Relaxed structures from a DFT study of interstitial Si in Bi2Te3 (R-3m)

They can include metastable forms and reference structures, such as a clean host or a free molecule. Learned potentials proposed many of the starting structures, and made any amorphous part.

A periodic cell (Bi20SiTe30, charge +2), relaxed in r2SCAN+rVV10:
51
Lattice="-10.9873 3.8061 0 -2.1975 6.3435 -10.4599 -2.1975 -8.8809 -10.4599" pbc="T T T"
Bi -8.796 -0.05 -18.861
Bi -13.167 -0.025 -18.871
Te -10.995 -1.309 -17.094
Te -6.63 -1.327 -17.097
Te -13.226 2.497 -17.139
Te -13.171 -2.494 -14.29
Te -8.799 -2.467 -14.294
Te -4.372 -2.453 -14.306
Te -10.969 1.31 -14.325
Te -13.149 5.115 -14.285
Te -6.598 1.347 -14.115
Bi -6.592 -3.766 -12.591
Bi -13.201 0.031 -12.596
Bi -10.949 3.798 -12.611
Bi -10.999 -3.779 -12.51
Bi -8.889 -0.011 -12.506
Bi -4.338 0.012 -12.482
Bi -13.121 7.565 -12.515
Bi -6.564 3.84 -12.227
Te -8.782 -5.051 -10.466
Te -4.404 -5.121 -10.546
Te -6.631 -1.246 -10.506
Te -13.123 2.553 -10.513
Te -2.198 6.321 -10.457
Te -10.94 6.358 -10.484
Te -11.031 -1.277 -10.437
Te -8.846 2.525 -10.412
Te -4.352 2.515 -10.42
Te -6.577 6.388 -10.383
Bi -4.418 -2.568 -8.706
Bi -2.24 -6.48 -8.468
Bi -8.852 -2.489 -8.413
Bi -6.644 1.259 -8.445
Bi -2.095 1.282 -8.42
Bi -11.014 1.288 -8.314
Bi -4.388 5.033 -8.334
Bi -8.769 5.05 -8.331
Te -4.386 -0.077 -6.811
Te -2.32 -3.913 -6.715
Te -6.518 -3.78 -6.726
Te -8.819 -0.036 -6.641
Te -6.608 3.727 -6.624
Te -2.181 3.734 -6.629
Te -10.999 3.77 -6.6
Si -4.382 -2.548 -5.242
Te -8.743 2.578 -3.783
Te -4.352 2.595 -3.829
Te -2.265 -1.295 -3.741
Te -6.463 -1.163 -3.75
Bi -2.186 1.321 -2.064
Bi -6.546 1.397 -2

A periodic cell (Bi20SiTe30, charge +4), relaxed in r2SCAN+rVV10:
51
Lattice="-10.9873 3.8061 0 -2.1975 6.3435 -10.4599 -2.1975 -8.8809 -10.4599" pbc="T T T"
Te -15.371 1.261 -20.895
Bi -13.124 -0.03 -18.842
Bi -8.762 0.027 -18.82
Te -10.953 -1.291 -17.085
Te -6.586 -1.311 -17.096
Te -13.226 2.47 -17.128
Te -13.116 -2.46 -14.291
Te -8.771 -2.516 -14.326
Te -4.377 -2.477 -14.284
Te -10.979 1.314 -14.333
Te -6.636 1.281 -14.261
Te -13.18 5.101 -14.321
Bi -10.941 -3.825 -12.55
Bi -8.866 -0.041 -12.607
Bi -13.174 0.08 -12.551
Bi -11.058 3.809 -12.628
Bi -6.603 -3.756 -12.549
Bi -4.432 -0.01 -12.51
Bi -6.816 3.689 -12.483
Bi -12.981 7.45 -12.464
Te -8.77 -5.085 -10.467
Te -4.4 -5.02 -10.452
Te -11.011 -1.301 -10.453
Te -6.622 -1.259 -10.458
Te -2.217 -1.263 -10.488
Te -4.389 2.566 -10.458
Te -10.918 6.31 -10.461
Te -8.889 2.519 -10.386
Te -6.532 6.354 -10.421
Bi -2.2 -6.623 -8.559
Bi -6.779 1.351 -8.595
Bi -2.193 1.373 -8.563
Bi -4.537 -2.519 -8.532
Bi -11.041 1.098 -8.519
Bi -8.54 5.232 -8.482
Bi -8.821 -2.574 -8.386
Bi -4.357 5.034 -8.334
Te -8.821 -0.027 -6.708
Te -11.087 3.71 -6.683
Te -2.17 3.748 -6.652
Te -6.607 3.752 -6.682
Te -6.617 -3.814 -6.644
Te -4.328 -0.056 -6.65
Te -2.301 -3.706 -6.546
Si -2.208 -1.266 -5.899
Te -6.588 -1.223 -3.809
Te -8.742 2.55 -3.803
Te -4.335 2.627 -3.834
Te -2.206 -1.252 -3.386
Bi -6.503 1.333 -2.06
Bi -2.121 1.579 -2.027

A periodic cell (Bi20SiTe30), relaxed in r2SCAN+rVV10 with forces of up to 0.27 eV/Å left:
51
Lattice="-10.9873 3.8061 0 -2.1975 6.3435 -10.4599 -2.1975 -8.8809 -10.4599" pbc="T T T"
Bi -8.834 -0.108 -18.957
Bi -13.164 -0.028 -18.945
Te -11.015 -1.336 -17.175
Te -6.619 -1.339 -17.193
Te -8.814 2.396 -17.222
Te -13.203 2.466 -17.189
Te -13.145 -2.486 -14.347
Te -8.749 -2.499 -14.318
Te -4.369 -2.506 -14.301
Te -10.96 1.285 -14.322
Te -6.575 1.278 -14.275
Te -13.172 5.075 -14.324
Bi -10.979 -3.796 -12.6
Bi -13.18 0.009 -12.571
Bi -8.781 -0.011 -12.568
Bi -4.401 -0.001 -12.552
Bi -11.018 3.765 -12.578
Bi -13.181 7.586 -12.616
Bi -6.569 -3.768 -12.512
Bi -6.566 3.821 -12.473
Te -4.393 -5.173 -10.579
Te -8.787 -5.073 -10.527
Te -10.991 -1.305 -10.513
Te -6.594 -1.24 -10.462
Te -13.18 2.529 -10.493
Te -8.82 2.515 -10.492
Te -4.382 2.509 -10.508
Te -11.008 6.343 -10.547
Te -6.592 6.312 -10.531
Bi -2.187 -6.47 -8.532
Bi -4.45 -2.713 -8.532
Bi -8.804 -2.564 -8.463
Bi -6.622 1.258 -8.47
Bi -8.819 5.029 -8.469
Bi -4.398 5.048 -8.476
Bi -11.018 1.214 -8.437
Bi -2.163 1.279 -8.422
Te -2.21 -4.004 -6.746
Te -8.814 -0.066 -6.699
Te -11.016 3.721 -6.684
Te -6.647 3.783 -6.741
Te -2.171 3.807 -6.726
Te -4.431 0.607 -6.413
Si -4.342 -1.982 -5.827
Te -2.281 -1.262 -3.896
Te -6.532 -1.224 -3.853
Te -8.769 2.559 -3.878
Te -4.355 2.687 -3.803
Bi -6.578 1.318 -2.116
Bi -2.152 1.366 -2.089
Te -10.97 3.75 -0.087

A periodic cell (Bi20SiTe30, atomic moments summing to 1.3 μB), relaxed in r2SCAN+rVV10 with forces of up to 0.14 eV/Å left:
51
Lattice="-10.9873 3.8061 0 -2.1975 6.3435 -10.4599 -2.1975 -8.8809 -10.4599" pbc="T T T"
Bi -8.835 -0.077 -18.926
Bi -13.177 -0.016 -18.932
Te -11.015 -1.335 -17.175
Te -6.619 -1.333 -17.17
Te -13.184 2.472 -17.153
Te -13.184 5.08 -14.357
Te -13.164 -2.489 -14.325
Te -8.767 -2.508 -14.318
Te -4.373 -2.518 -14.326
Te -10.961 1.279 -14.347
Te -6.592 1.325 -14.266
Bi -11.009 3.778 -12.654
Bi -10.99 -3.805 -12.583
Bi -6.582 -3.783 -12.561
Bi -13.181 0.015 -12.575
Bi -8.802 -0.011 -12.566
Bi -4.392 0.005 -12.594
Bi -13.156 7.601 -12.555
Bi -6.578 3.827 -12.381
Te -8.789 -5.07 -10.518
Te -4.381 -5.135 -10.539
Te -11.001 -1.293 -10.511
Te -6.609 -1.241 -10.493
Te -8.836 2.519 -10.508
Te -4.378 2.509 -10.504
Te -13.158 2.554 -10.531
Te -10.971 6.353 -10.538
Te -6.602 6.353 -10.514
Bi -4.413 -2.679 -8.636
Bi -2.168 -6.495 -8.487
Bi -8.807 -2.583 -8.492
Bi -6.658 1.258 -8.466
Bi -2.131 1.27 -8.47
Bi -8.805 5.033 -8.457
Bi -4.408 5.051 -8.455
Bi -11.009 1.226 -8.41
Te -6.559 -3.864 -6.781
Te -2.259 -3.941 -6.782
Te -8.82 -0.056 -6.69
Te -11.006 3.756 -6.682
Te -6.638 3.784 -6.711
Te -2.19 3.788 -6.734
Te -4.407 0.377 -6.554
Si -4.367 -2.137 -5.57
Te -6.486 -1.213 -3.88
Te -8.776 2.568 -3.88
Te -4.362 2.649 -3.853
Te -2.264 -1.265 -3.849
Bi -2.176 1.323 -2.11
Bi -6.584 1.353 -2.126
Te -10.993 3.76 -0.093

A periodic cell (Bi20SiTe30, charge -2), relaxed in r2SCAN+rVV10 with forces of up to 0.21 eV/Å left:
51
Lattice="-10.9873 3.8061 0 -2.1975 6.3435 -10.4599 -2.1975 -8.8809 -10.4599" pbc="T T T"
Bi -8.894 -0.213 -19.123
Bi -13.214 0.033 -18.956
Te -6.694 -1.255 -17.278
Te -11.071 -1.266 -17.179
Te -13.213 2.506 -17.23
Te -8.438 2.82 -16.168
Te -4.444 -2.481 -14.391
Te -13.249 -2.409 -14.394
Te -8.83 -2.45 -14.373
Te -10.989 1.373 -14.26
Te -6.385 1.114 -14.238
Te -13.073 5.033 -14.225
Te -8.789 5.221 -14.147
Bi -11.044 -3.739 -12.652
Bi -6.625 -3.754 -12.616
Bi -13.226 0.052 -12.605
Bi -6.53 3.804 -12.577
Bi -13.215 7.603 -12.632
Bi -4.325 -0.09 -12.488
Bi -8.687 -0.006 -12.527
Bi -10.995 3.765 -12.397
Te -11.129 -1.203 -10.689
Te -6.608 6.17 -10.671
Te -4.502 -5.177 -10.638
Te -8.893 -4.976 -10.615
Te -6.59 -1.234 -10.529
Te -4.35 2.491 -10.487
Te -11.021 6.375 -10.472
Te -8.737 2.505 -10.448
Te -2.18 -1.363 -10.282
Bi -8.864 -2.528 -8.638
Bi -2.209 -6.38 -8.543
Bi -8.834 5.053 -8.464
Bi -4.42 5.068 -8.518
Bi -10.92 1.193 -8.384
Bi -6.56 1.243 -8.393
Bi -2.206 1.279 -8.395
Si -6.59 -3.926 -8.155
Bi -4.282 -2.478 -7.778
Te -8.684 -0.158 -6.668
Te -10.987 3.728 -6.664
Te -6.631 3.8 -6.732
Te -2.233 3.869 -6.739
Te -1.962 -4.09 -6.596
Te -4.396 0.331 -6.457
Te -2.179 -1.311 -3.953
Te -8.79 2.559 -3.89
Te -4.456 2.644 -3.874
Bi -2.242 1.378 -2.147
Bi -6.648 1.339 -2.044
Te -0.042 0.004 -0.124

A periodic cell (Bi20SiTe30, charge +3, atomic moments summing to 0.6 μB), relaxed in r2SCAN+rVV10 with forces of up to 0.11 eV/Å left:
51
Lattice="-10.9873 3.8061 0 -2.1975 6.3435 -10.4599 -2.1975 -8.8809 -10.4599" pbc="T T T"
Te -15.369 1.276 -20.894
Bi -13.137 -0.025 -18.855
Bi -8.77 0.019 -18.824
Te -10.971 -1.303 -17.091
Te -6.598 -1.315 -17.09
Te -13.216 2.477 -17.122
Te -13.133 -2.471 -14.285
Te -8.775 -2.508 -14.317
Te -4.38 -2.479 -14.293
Te -10.984 1.312 -14.338
Te -6.632 1.297 -14.275
Te -13.183 5.124 -14.31
Bi -8.854 -0.025 -12.585
Bi -13.173 0.07 -12.56
Bi -11.04 3.806 -12.623
Bi -10.947 -3.819 -12.546
Bi -6.604 -3.756 -12.55
Bi -4.428 0.003 -12.525
Bi -6.79 3.705 -12.487
Bi -12.981 7.48 -12.431
Te -8.771 -5.083 -10.474
Te -4.405 -5.024 -10.451
Te -11.017 -1.306 -10.479
Te -2.223 -1.261 -10.497
Te -6.635 -1.244 -10.481
Te -4.396 2.562 -10.465
Te -8.865 2.519 -10.422
Te -10.91 6.31 -10.45
Te -6.555 6.364 -10.41
Bi -2.195 1.352 -8.55
Bi -2.206 -6.556 -8.484
Bi -4.52 -2.524 -8.528
Bi -11.025 1.113 -8.526
Bi -6.726 1.328 -8.532
Bi -8.575 5.186 -8.453
Bi -8.817 -2.569 -8.404
Bi -4.36 5.042 -8.355
Te -6.627 -3.811 -6.651
Te -8.831 -0.033 -6.705
Te -4.376 -0.038 -6.688
Te -11.063 3.708 -6.697
Te -6.595 3.758 -6.661
Te -2.176 3.752 -6.662
Te -2.293 -3.785 -6.646
Si -2.219 -1.3 -5.897
Te -6.593 -1.221 -3.822
Te -8.735 2.546 -3.805
Te -4.328 2.611 -3.817
Te -2.168 -1.227 -3.37
Bi -6.514 1.321 -2.069
Bi -2.119 1.555 -1.975

A periodic cell (Bi20SiTe30, charge +1, atomic moments summing to 0.6 μB), relaxed in r2SCAN+rVV10:
51
Lattice="-10.9873 3.8061 0 -2.1975 6.3435 -10.4599 -2.1975 -8.8809 -10.4599" pbc="T T T"
Te -4.403 -2.55 -20.844
Bi -8.834 -0.03 -18.872
Bi -13.215 -0.02 -18.83
Te -11.013 -1.331 -17.063
Te -6.613 -1.316 -17.121
Te -13.3 2.513 -17.14
Te -8.824 2.499 -17.105
Te -8.796 -3.016 -14.429
Bi -8.777 -0.008 -14.371
Te -11.357 1.542 -14.337
Te -6.184 1.541 -14.291
Te -13.172 -2.5 -14.245
Te -4.447 -2.49 -14.211
Te -13.129 5.112 -14.152
Te -8.735 5.084 -14.205
Bi -11.014 -3.885 -12.536
Bi -6.625 -3.884 -12.502
Bi -13.253 0.025 -12.498
Bi -6.494 3.893 -12.456
Bi -4.34 0.012 -12.435
Bi -10.963 3.839 -12.421
Bi -13.165 7.598 -12.401
Si -8.743 0.018 -11.572
Te -10.872 -1.204 -10.555
Te -6.694 -1.271 -10.497
Te -8.704 2.416 -10.473
Te -8.823 -5.099 -10.424
Te -4.432 -5.06 -10.42
Te -13.162 2.527 -10.396
Te -4.377 2.499 -10.361
Te -10.949 6.302 -10.361
Te -6.583 6.335 -10.383
Bi -2.255 -6.353 -8.391
Bi -4.372 -2.547 -8.357
Bi -10.954 1.269 -8.355
Bi -4.381 5.007 -8.364
Bi -8.837 -2.582 -8.337
Bi -6.55 1.19 -8.297
Bi -2.17 1.235 -8.319
Bi -8.752 5.007 -8.323
Te -2.159 -3.808 -6.688
Te -8.817 -0.079 -6.594
Te -4.378 -0.089 -6.56
Te -10.965 3.735 -6.579
Te -6.583 3.653 -6.607
Te -2.211 3.754 -6.589
Te -4.352 2.51 -3.754
Te -2.099 -1.202 -3.719
Te -8.795 2.471 -3.742
Bi -6.575 1.236 -1.986
Bi -2.159 1.3 -1.995

A periodic cell (Bi20SiTe30), relaxed in r2SCAN+rVV10:
51
Lattice="-10.9873 3.8061 0 -2.1975 6.3435 -10.4599 -2.1975 -8.8809 -10.4599" pbc="T T T"
Bi -8.761 0.048 -18.989
Bi -13.267 -0.02 -18.875
Te -6.667 -1.262 -17.152
Te -11.056 -1.253 -17.064
Te -13.199 2.493 -17.094
Si -12.048 0.599 -15.421
Te -13.295 -2.735 -14.325
Te -4.544 -2.453 -14.319
Te -10.155 1.825 -14.271
Te -8.847 -2.455 -14.249
Te -6.462 1.247 -14.156
Te -13.08 5.1 -14.193
Bi -13.233 -0.093 -12.984
Bi -11.028 -3.791 -12.488
Bi -6.642 -3.81 -12.54
Bi -4.296 0.01 -12.462
Bi -13.171 7.631 -12.461
Bi -8.695 -0.028 -12.388
Bi -6.558 3.8 -12.431
Bi -10.914 3.992 -12.293
Te -4.423 -5.106 -10.511
Te -8.861 -5.04 -10.464
Te -11.068 -1.234 -10.52
Te -13.054 2.493 -10.461
Te -6.532 -1.284 -10.405
Te -4.367 2.487 -10.403
Te -6.643 6.285 -10.408
Te -2.248 6.349 -10.438
Te -10.951 6.396 -10.37
Te -8.754 2.524 -10.34
Bi -8.807 -2.499 -8.53
Bi -2.247 -6.297 -8.41
Bi -4.301 -2.532 -8.436
Bi -2.155 1.154 -8.423
Bi -4.408 5.06 -8.352
Bi -10.962 1.207 -8.35
Bi -6.558 1.219 -8.313
Bi -8.742 4.962 -8.337
Te -6.556 -3.778 -6.866
Te -2.216 -3.861 -6.609
Te -8.779 -0.106 -6.612
Te -4.348 -0.096 -6.624
Te -10.99 3.696 -6.607
Te -6.59 3.739 -6.576
Te -2.233 3.737 -6.643
Te -2.18 -1.308 -3.758
Te -8.774 2.564 -3.776
Te -4.384 2.571 -3.818
Te -6.503 -1.149 -3.712
Bi -2.273 1.209 -2.02
Bi -6.554 1.33 -2.045

A periodic cell (Bi20SiTe30, charge -1, atomic moments summing to 0.6 μB), relaxed in r2SCAN+rVV10 with forces of up to 0.10 eV/Å left:
51
Lattice="-10.9873 3.8061 0 -2.1975 6.3435 -10.4599 -2.1975 -8.8809 -10.4599" pbc="T T T"
Te -4.383 -2.499 -20.843
Bi -8.791 -0.054 -18.785
Bi -13.2 -0.021 -18.768
Te -11.016 -1.294 -17.035
Te -6.508 -1.297 -16.994
Te -13.298 2.524 -16.954
Te -8.786 2.521 -17.031
Si -4.436 -0.814 -15.092
Te -4.332 -3.302 -14.418
Te -13.11 -2.546 -14.172
Te -8.765 -2.464 -14.233
Te -10.969 1.326 -14.217
Te -6.581 1.462 -14.175
Te -13.157 5.239 -14.183
Bi -8.761 0.056 -12.489
Bi -4.386 0.152 -12.478
Bi -11 3.882 -12.452
Bi -6.639 3.948 -12.473
Bi -13.158 7.707 -12.461
Bi -10.943 -3.784 -12.44
Bi -6.656 -3.836 -12.445
Bi -13.101 -0.02 -12.392
Te -2.205 -1.298 -10.472
Te -8.788 -5.115 -10.389
Te -4.412 -5.052 -10.393
Te -10.918 -1.268 -10.391
Te -6.584 -1.282 -10.439
Te -8.806 2.589 -10.43
Te -4.418 2.645 -10.41
Te -11 6.365 -10.42
Te -6.629 6.412 -10.387
Bi -2.241 1.245 -8.474
Bi -2.221 -6.361 -8.422
Bi -11 1.278 -8.387
Bi -6.602 1.271 -8.409
Bi -4.455 5.015 -8.421
Bi -8.739 -2.536 -8.277
Bi -4.398 -2.544 -8.337
Bi -8.812 5.084 -8.341
Te -4.429 0.002 -6.651
Te -2.259 3.662 -6.709
Te -2.204 -3.819 -6.627
Te -8.802 -0.002 -6.629
Te -11.051 3.79 -6.647
Te -6.626 3.766 -6.619
Te -6.607 -1.191 -3.795
Te -2.188 -1.174 -3.761
Te -8.772 2.631 -3.77
Te -4.428 2.518 -3.731
Bi -6.626 1.286 -2.015
Bi -2.19 1.297 -1.984

A periodic cell (Bi20SiTe30, charge -1, atomic moments summing to 0.6 μB), relaxed in r2SCAN+rVV10 with forces of up to 0.13 eV/Å left:
51
Lattice="-10.9873 3.8061 0 -2.1975 6.3435 -10.4599 -2.1975 -8.8809 -10.4599" pbc="T T T"
Bi -8.795 -0.082 -18.962
Bi -13.272 -0.053 -18.936
Te -11.048 -1.272 -17.179
Te -6.636 -1.261 -17.166
Te -13.312 2.394 -17.235
Te -13.184 -2.459 -14.313
Te -8.812 -2.468 -14.282
Te -4.45 -2.484 -14.299
Te -6.635 1.33 -14.298
Te -11.001 1.357 -14.309
Te -13.287 5.06 -14.218
Te -8.651 5.098 -14.12
Bi -11.032 -3.776 -12.59
Bi -13.217 0.059 -12.564
Bi -8.835 0.057 -12.566
Bi -13.24 7.6 -12.576
Bi -6.644 -3.722 -12.497
Bi -4.472 -0.01 -12.525
Bi -11.002 3.818 -12.449
Bi -6.563 3.773 -12.443
Te -8.853 -5.148 -10.583
Te -2.275 -1.255 -10.552
Te -6.61 6.33 -10.552
Te -13.184 -4.994 -10.545
Te -4.426 -5.043 -10.52
Te -11.041 -1.225 -10.501
Te -8.824 2.546 -10.462
Te -4.325 2.604 -10.484
Te -11.012 6.325 -10.518
Te -6.699 -1.23 -10.418
Bi -8.9 -2.726 -8.642
Bi -2.228 -6.326 -8.469
Bi -2.275 1.242 -8.455
Bi -8.829 5.127 -8.477
Bi -4.351 5.138 -8.476
Bi -4.453 -2.539 -8.447
Bi -10.974 1.333 -8.242
Bi -6.658 1.459 -8.213
Te -6.644 -3.984 -6.842
Te -2.251 3.739 -6.714
Te -11.075 3.91 -6.662
Te -6.532 4.016 -6.689
Te -2.262 -3.823 -6.648
Te -4.453 -0.032 -6.648
Si -8.833 1.118 -6.516
Te -8.495 -1.308 -6.121
Te -8.796 2.4 -4.144
Te -2.218 -1.228 -3.832
Te -4.399 2.641 -3.846
Bi -6.575 1.303 -2.111
Bi -2.213 1.306 -2.137

A periodic cell (Bi20SiTe30, charge -2), relaxed in r2SCAN+rVV10:
51
Lattice="-10.9873 3.8061 0 -2.1975 6.3435 -10.4599 -2.1975 -8.8809 -10.4599" pbc="T T T"
Bi -13.188 -0.015 -18.861
Bi -8.797 0.037 -18.864
Te -6.663 -1.338 -17.114
Te -10.949 -1.25 -17.111
Te -13.284 2.512 -17.12
Te -13.132 -2.446 -14.307
Te -4.428 -2.425 -14.265
Te -11.009 1.361 -14.281
Te -13.254 5.153 -14.251
Te -8.817 -2.438 -14.213
Te -6.649 1.384 -14.157
Bi -11.023 -3.751 -12.494
Bi -6.62 -3.738 -12.506
Bi -13.236 0.042 -12.539
Bi -4.43 0.072 -12.476
Bi -11.058 3.828 -12.52
Bi -8.851 0.071 -12.432
Bi -6.697 3.841 -12.356
Bi -13.224 7.635 -12.366
Te -4.421 -4.959 -10.477
Te -6.471 6.544 -10.466
Te -13.181 10.028 -10.468
Te -8.812 -5.004 -10.434
Te -11.094 -1.21 -10.404
Te -6.684 -1.21 -10.449
Te -2.239 -1.239 -10.435
Te -4.459 2.511 -10.368
Te -10.857 6.333 -10.354
Te -9.008 2.463 -10.284
Bi -2.274 -6.53 -8.555
Bi -4.479 -2.616 -8.437
Bi -8.868 -2.5 -8.359
Bi -2.192 1.281 -8.404
Bi -8.68 5.166 -8.44
Bi -11.036 1.309 -8.288
Bi -6.62 1.263 -8.257
Bi -4.424 5.033 -8.323
Te -2.516 -4.254 -6.817
Te -10.807 3.997 -6.748
Te -6.695 -3.767 -6.621
Te -8.88 -0.026 -6.558
Te -4.38 -0.046 -6.643
Te -2.2 3.78 -6.608
Te -6.604 3.786 -6.539
Te -1.883 -1.764 -5.202
Te -6.577 -1.17 -3.756
Te -4.381 2.612 -3.807
Te -8.816 2.626 -3.738
Si -2.26 -1.238 -2.866
Bi -6.598 1.326 -2.027
Bi -2.224 1.354 -2.04

A periodic cell (Bi20SiTe30, charge -2), relaxed in r2SCAN+rVV10 with forces of up to 0.23 eV/Å left:
51
Lattice="-10.9873 3.8061 0 -2.1975 6.3435 -10.4599 -2.1975 -8.8809 -10.4599" pbc="T T T"
Bi -13.208 -0.087 -18.857
Bi -8.76 -0.013 -18.878
Te -6.589 -1.371 -17.103
Te -10.933 -1.247 -17.117
Te -13.238 2.489 -17.137
Te -6.685 1.368 -14.372
Te -8.786 -2.53 -14.295
Te -4.425 -2.517 -14.319
Te -11.064 1.309 -14.326
Te -13.245 5.164 -14.345
Te -13.169 -2.434 -14.207
Bi -6.613 -3.834 -12.562
Bi -8.875 0.043 -12.561
Bi -4.458 0.078 -12.617
Bi -11.062 3.833 -12.62
Bi -6.59 3.806 -12.614
Bi -10.972 -3.783 -12.468
Bi -13.262 0.042 -12.528
Bi -13.148 7.622 -12.455
Te -11.046 -1.353 -10.598
Te -2.355 -1.206 -10.581
Te -8.889 2.61 -10.602
Te -4.516 2.557 -10.611
Te -4.422 -5.067 -10.48
Te -6.679 -1.238 -10.538
Te -13.146 10.082 -10.465
Te -8.781 -5.122 -10.441
Te -11.007 6.273 -10.406
Te -6.478 6.311 -10.344
Bi -4.503 -2.58 -8.56
Bi -11.098 1.252 -8.595
Bi -8.867 -2.535 -8.462
Bi -6.735 1.278 -8.483
Bi -2.262 -6.425 -8.399
Bi -2.353 1.084 -8.399
Bi -4.329 4.968 -8.355
Bi -8.734 5.09 -8.312
Te -2.269 -3.856 -6.825
Te -8.969 0.03 -6.763
Te -4.655 -0.027 -6.752
Si -12.31 2.917 -6.782
Te -6.684 -3.789 -6.707
Te -6.525 3.732 -6.651
Te -2.157 3.629 -6.615
Te -10.296 4.166 -5.943
Te -6.673 -1.226 -3.872
Te -2.083 -1.169 -3.907
Te -4.356 2.496 -3.753
Te -8.611 2.403 -3.671
Bi -2.155 1.22 -2.012
Bi -6.568 1.155 -1.946

A periodic cell (Bi20SiTe30, charge -2), relaxed in r2SCAN+rVV10:
51
Lattice="-10.9873 3.8061 0 -2.1975 6.3435 -10.4599 -2.1975 -8.8809 -10.4599" pbc="T T T"
Bi -13.287 -0.068 -18.936
Bi -8.761 -0.102 -18.938
Te -13.288 2.375 -17.251
Te -11.045 -1.262 -17.182
Te -6.616 -1.289 -17.144
Te -13.161 -2.466 -14.293
Te -8.827 -2.488 -14.255
Te -4.422 -2.482 -14.278
Te -11 1.344 -14.297
Te -6.638 1.315 -14.298
Te -13.267 5.103 -14.226
Te -8.684 5.092 -14.156
Bi -11.025 -3.872 -12.586
Bi -13.225 7.652 -12.57
Bi -6.636 -3.716 -12.483
Bi -13.197 0.039 -12.547
Bi -8.834 0.042 -12.546
Bi -4.443 0.017 -12.523
Bi -11 3.828 -12.463
Bi -6.58 3.793 -12.469
Te -8.835 -5.184 -10.59
Te -2.282 -1.233 -10.55
Te -6.6 6.327 -10.568
Te -2.212 -8.776 -10.503
Te -4.412 -5.039 -10.508
Te -8.809 2.574 -10.476
Te -4.34 2.621 -10.504
Te -11.021 6.332 -10.53
Te -11.034 -1.197 -10.441
Te -6.683 -1.234 -10.435
Bi -8.876 -2.756 -8.689
Bi -2.294 1.239 -8.469
Bi -8.834 5.134 -8.489
Bi -4.375 5.122 -8.481
Bi -2.202 -6.319 -8.449
Bi -4.424 -2.539 -8.427
Bi -10.953 1.325 -8.283
Bi -6.723 1.44 -8.177
Te -6.629 -3.993 -6.853
Te -2.261 3.741 -6.713
Te -11.071 3.934 -6.695
Te -6.566 4.01 -6.673
Te -2.249 -3.782 -6.628
Te -4.473 -0.027 -6.638
Si -8.886 1.075 -6.498
Te -8.581 -1.352 -6.162
Te -8.793 2.438 -4.149
Te -4.392 2.647 -3.853
Te -2.209 -1.199 -3.844
Bi -6.598 1.326 -2.138
Bi -2.213 1.315 -2.141

A periodic cell (Bi20SiTe30, charge -1, atomic moments summing to 0.7 μB), relaxed in r2SCAN+rVV10:
51
Lattice="-10.9873 3.8061 0 -2.1975 6.3435 -10.4599 -2.1975 -8.8809 -10.4599" pbc="T T T"
Bi -13.188 -0.03 -18.833
Bi -8.807 0.03 -18.818
Te -10.963 -1.307 -17.081
Te -6.658 -1.322 -17.069
Te -13.272 2.509 -17.096
Te -8.878 2.57 -17.061
Te -13.161 -2.482 -14.275
Te -4.432 -2.451 -14.251
Te -11.029 1.354 -14.29
Te -13.258 5.192 -14.251
Te -8.811 -2.473 -14.224
Te -6.632 1.377 -14.23
Bi -11.016 -3.805 -12.511
Bi -6.632 -3.745 -12.48
Bi -13.229 0.04 -12.523
Bi -8.852 0.067 -12.48
Bi -4.443 0.065 -12.504
Bi -11.049 3.843 -12.547
Bi -6.667 3.837 -12.436
Bi -13.188 7.601 -12.315
Te -11.062 -1.267 -10.45
Te -6.688 -1.212 -10.459
Te -2.26 -1.232 -10.467
Te -8.814 -5.038 -10.422
Te -4.431 -4.95 -10.404
Te -8.961 2.505 -10.412
Te -4.473 2.524 -10.375
Te -6.505 6.503 -10.414
Te -13.174 10.064 -10.414
Te -10.856 6.306 -10.319
Bi -2.289 -6.497 -8.471
Bi -11.036 1.231 -8.479
Bi -4.488 -2.561 -8.438
Bi -8.859 -2.526 -8.359
Bi -2.216 1.284 -8.407
Bi -8.665 5.134 -8.428
Bi -6.661 1.28 -8.301
Bi -4.417 5.036 -8.314
Te -2.36 -4.089 -6.822
Te -10.848 3.882 -6.78
Te -4.464 0.019 -6.661
Te -8.917 -0.02 -6.621
Te -2.205 3.762 -6.601
Te -6.602 3.771 -6.533
Te -1.931 -1.549 -5.156
Te -6.586 -1.166 -3.788
Te -4.377 2.589 -3.773
Te -8.824 2.571 -3.745
Si -2.174 -1.181 -2.781
Bi -6.6 1.314 -2.018
Bi -2.218 1.407 -1.975

A periodic cell (Bi20SiTe30, charge +1, atomic moments summing to 0.6 μB), relaxed in r2SCAN+rVV10 with forces of up to 0.11 eV/Å left:
51
Lattice="-10.9873 3.8061 0 -2.1975 6.3435 -10.4599 -2.1975 -8.8809 -10.4599" pbc="T T T"
Bi -13.207 -0.143 -18.948
Bi -8.833 0 -18.918
Te -11.01 -1.315 -17.162
Te -6.502 -1.26 -17.204
Te -13.284 2.436 -17.189
Te -8.793 2.474 -17.13
Si -4.304 -0.039 -15.729
Te -13.167 -2.465 -14.362
Te -8.776 -2.498 -14.366
Te -10.947 1.309 -14.324
Te -6.441 1.339 -14.277
Te -4.392 -2.479 -14.195
Te -13.233 5.054 -14.24
Bi -10.997 -3.768 -12.607
Bi -6.684 -3.832 -12.559
Bi -8.736 -0.013 -12.648
Bi -13.138 7.643 -12.558
Bi -13.131 0.008 -12.541
Bi -10.909 3.773 -12.539
Bi -6.542 3.899 -12.519
Bi -4.352 0.037 -12.265
Te -8.827 -5.095 -10.506
Te -4.425 -5.06 -10.546
Te -6.63 -1.308 -10.466
Te -10.915 -1.246 -10.525
Te -8.718 2.535 -10.494
Te -10.979 6.32 -10.484
Te -6.57 6.346 -10.511
Te -13.122 2.503 -10.447
Te -4.367 2.563 -10.435
Bi -2.228 -6.396 -8.736
Bi -4.41 -2.568 -8.448
Bi -6.554 1.225 -8.388
Bi -2.185 1.225 -8.363
Bi -10.884 1.268 -8.431
Bi -8.764 5.036 -8.443
Bi -4.408 5.041 -8.426
Bi -8.799 -2.524 -8.341
Te -2.161 -3.883 -6.79
Te -10.967 3.746 -6.653
Te -6.587 3.736 -6.671
Te -2.222 3.745 -6.662
Te -4.388 -0.09 -6.634
Te -8.771 -0.049 -6.623
Te -2.14 -1.232 -3.874
Te -8.762 2.591 -3.858
Te -4.387 2.579 -3.879
Te -6.538 -1.251 -3.833
Bi -2.183 1.281 -2.172
Bi -6.589 1.284 -2.09
Te -10.982 3.763 -0.097
